Calculated properties

BEEF-vdW gives trigonal ordered Cd0.5Zn0.5Se0.25Te0.75 (P3m1, #156) a cell volume per atom of 32.1 A^3/atom.
HISS gives tetragonal Cd1 Fr2 H4 (I4/mmm, #139) a cell volume per atom of 21.4 A^3/atom.
r2SCAN+D3(BJ) predicts that tetragonal Bi3 O2 S3 (I4/mmm, #139) has a cell volume per atom of 20.5 A^3/atom. Experimentally, it has a volume of 20.31 Å³/atom (diffraction).
r2SCAN predicts that cubic Ag3 Pt1 (Pm-3m, #221) has a cell volume per atom of 16.6 A^3/atom.
MACE-MPA-0 (machine-learned potential) predicts that Mo3PdSe8 (R-3) has a cell volume per atom of 19.5 A^3/atom.
EAM (force field) gives tetragonal Mo4 Ta1 (I4/m, #87) a cell volume per atom of 16.0 A^3/atom.
PET-OMAD-S (machine-learned potential) predicts that MgHg2ZnTe4 (R3m) has a cell volume per atom of 32.6 A^3/atom.
r2SCAN predicts that rhombohedral As3 Ga5 N2 (R3m, #160) (under 12 GPa pressure) has a cell volume per atom of 16.2 A^3/atom.